First-principles data

| compound | symmetry | case | functional | remark | result | measured |
|---|---|---|---|---|---|---|
| PbGe$_{9}$ | Cm, monoclinic | - | DFT (r2SCAN) | without LO-TO splitting | highest-frequency Γ mode without LO–TO splitting 283 1/cm | - |
| AgGaTe2 | I-42d | -0.75% uniaxial strain along [110] | hybrid DFT (HSE06) | - | calculated minimum vertical band gap 1.204 eV; energy difference ΔE with respect to the unstrained lattice 0.275 meV atom⁻¹; stress along the uniaxial loading direction (positive for tension) -0.381 GPa | unstrained AgGaTe2 (chalcopyrite, I-42d): band gap 1.31 eV (300 K, direct) |
| RuNi$_{2}$Al$_{3}$ | P4/mmm, tetragonal | - | hybrid DFT (HSE06) | - | density of states within about 0.4 eV of the Fermi energy 0.239 states/eV per atom | - |
| AgCaAlTe$_{3}$ | P1, triclinic | - | DFT (r2SCAN) | - | theoretical density 4.878 g/cm³; mean NN distance 2.737 Å; lattice parameter a 4.286 Å; b 6.953 Å; c 7.244 Å; mean bond length between the Ca site and its 4 nearest neighbours 3.113 Å | - |
| half-Heusler ScRhTe | - | - | DFT-LDA | - | calculated E$_{gap}$ 0.43 eV | - |
| GaB$_{2}$N$_{2}$As | P3m1, trigonal | - | BEEF-vdW | - | E$_{form}$ -0.02 eV atom⁻¹ | - |
| Ti3Ag | Pm-3n | -1% biaxial strain in the (001) plane | HISS | - | density of states within about 0.2 eV of the Fermi energy 0.690 states/eV per atom; energy difference ΔE with respect to the unstrained lattice 1.674 meV atom⁻¹; average of the two in-plane principal stresses (tension taken as positive) -2.029 GPa | - |
| ordered Sn$_{0.5}$Ge$_{0.25}$Si$_{0.25}$ | R3m, rhombohedral | (0001) in-plane biaxial strain of +3% | DFT-LDA | - | energy difference ΔE with respect to the unstrained lattice 18.68 meV atom⁻¹; average of the two in-plane principal stresses (tension taken as positive) 3.391 GPa | - |
| SrPtGa$_{2}$Si | I4mm, tetragonal | keeping the SrPtAl$_{2}$Si lattice | DFT (r2SCAN) | - | mean NN distance 2.625 Å; mean bond length between the Ga site and its 8 nearest neighbours 2.801 Å | - |
| KLiTe | P4/nmm, tetragonal | - | mBEEF | - | mean atomic volume 29.7 Å^3/atom | volume 30.12 Å³/atom (diffraction) |
| RbCsI2S6 | Pm | - | DFT (PBEsol) | - | VRH shear modulus G 9.04 GPa; VRH-averaged elastic modulus E 22.27 GPa; ν (Hill average) 0.232; polycrystalline longitudinal elastic wave velocity v$_{l}$ 2.645 km s⁻¹; aggregate shear-wave velocity V$_{S}$ 1.563 km s⁻¹ | - |
| Nb$_{3}$C$_{2}$ | R3m, rhombohedral | - | DFT (PBEsol) | - | density of states within about 0.2 eV of the Fermi energy 0.570 states/eV per atom; VRH shear modulus G 105.4 GPa; VRH-averaged elastic modulus E 276.9 GPa; C11 437.2 GPa; C12 123.9 GPa; C13 171.7 GPa | - |
| MgHfAg$_{4}$ | Cmmm, orthorhombic | - | DFT-LDA | - | density of states within about 0.4 eV of the Fermi energy 0.387 states/eV per atom | - |
| TiPt2Se6 | P-3m1 | - | HSE06+D3(BJ) | - | mean atomic volume 20.0 Å^3/atom | - |
| ordered Cd$_{0.75}$Zn$_{0.25}$O | P$\bar{4}$3m, cubic | (110) in-plane biaxial strain of -1% | HISS | - | calculated E$_{gap}$ 2.02 eV | unstrained Cd0.75Zn0.25O (alloy, Fm-3m): optical gap 2.8 eV |
| K$_{2}$GeBr$_{4}$ | C2/m, monoclinic | - | DFT (PBEsol) | - | E$_{form}$ -1.35 eV atom⁻¹ | - |
| Ba$_{3}$HfSnPbO$_{9}$ | P3m1, trigonal | keeping the Ba$_{3}$HfTiSnO$_{9}$ lattice | PBE0+SOC | - | calculated E$_{gap}$ 4.54 eV | - |
| Ti$_{6}$PtAl | Pm$\bar{3}$, cubic | - | HSE12s | - | density of states within about 0.2 eV of the Fermi energy 0.730 states/eV per atom | - |
| trigonal AgC2N3 | P3121 | +3% uniaxial strain along [1-100] | r²SCAN+D4 | - | min. optical phonon freq. at Γ (imag. as negative) 13.27 1/cm; ε$_{∞}$ (isotropic average) 3.723; mean long-wavelength refractive index 1.929 | - |
| HfAs$_{2}$O$_{6}$F$_{2}$ | P$\bar{3}$m1, trigonal | - | optB86b-vdW | doubtful: it includes the strain energy of another functional's geometry | E$_{form}$ -2.13 eV atom⁻¹ | - |
| Sr$_{2}$Mg$_{3}$AsP$_{7}$ | Cm, monoclinic | - | DFT (PBEsol) | - | electron effective mass m* 0.40 mₑ | - |
| Y3ZnAl2 | P4/mmm | - | DFT (r2SCAN) | - | calculated E$_{gap}$ 0.00 eV | - |
| Cu$_{2}$AlGaSTe$_{3}$ | P1, triclinic | - | r²SCAN+D3(BJ)-ATM | doubtful: it includes the strain energy of another functional's geometry | E$_{form}$ -0.46 eV atom⁻¹ | - |
| Sc2InAlN4 | P4mm | - | hybrid DFT (HSE06) | - | mean atomic volume 11.0 Å^3/atom | - |